Calculated properties

Formula & Symmetry & System & Functional & Result & measured \\
\hline
Cs2NpO4 & I4/mmm & - & HSE06 hybrid DFT & theoretical E_gap 3.33 eV & - \\
Co4NiGa & P-6 & - & r2SCAN meta-GGA & total magnetic moment per atom 1.23 μ_B/atom & - \\
LiYTeSe & R3m & - & HSE06 hybrid DFT & total magnetic moment per atom 0.00 μ_B/atom & - \\
orthorhombic SrHfO3 & Pnma & - & r2SCAN meta-GGA & total (electronic + ionic) dielectric constant 29.6 & static permittivity = 19 (approximate value) \\
Cr2SiO6 & P4_2/mnm & - & r2SCAN meta-GGA & G 148 GPa; elastic modulus 376 GPa & - \\
calcite-type GaBO3 & - & - & r2SCAN+rVV10 & bulk modulus K 220 GPa & - \\
Zr6O & C2/m & - & r2SCAN meta-GGA & enthalpy of formation -0.80 eV/atom & - \\
zircon LuVO4 & - & - & r2SCAN meta-GGA & enthalpy of formation -3.25 eV/atom & - \\
MnFeN2 & P-4m2 & - & r2SCAN meta-GGA & total magnetic moment per atom 0.25 μ_B/atom & - \\
Rb3TaTe4 & I-43m & - & r2SCAN meta-GGA & mass density 4.51 g/cm3; cohesive energy E_c 3.38 eV/atom & - \\
Ti3Sn & Pm-3n & - & r2SCAN meta-GGA & volume 18.3 Å^3/atom & - \\
CaLa2Se4 & I-42d & - & HSE06 hybrid DFT & theoretical lowest direct bandgap 2.59 eV & - \\
KCu2VSe4 & Ama2 & - & DFT (PBE) & volume 25.7 Å^3/atom & volume = 24.37 Å³/atom (293 K, diffraction) \\
LiPF6 & R-3 & start: r²SCAN & GW (G₀W₀@r2SCAN) & theoretical E_gap 14.25 eV & - \\
K3FeO4 & Pnma & - & r2SCANh & total magnetic moment per atom 0.00 μ_B/atom & - \\
Cr2GaN & P6_3/mmc & - & r2SCAN+rVV10 & total magnetic moment per atom 0.00 μ_B/atom & - \\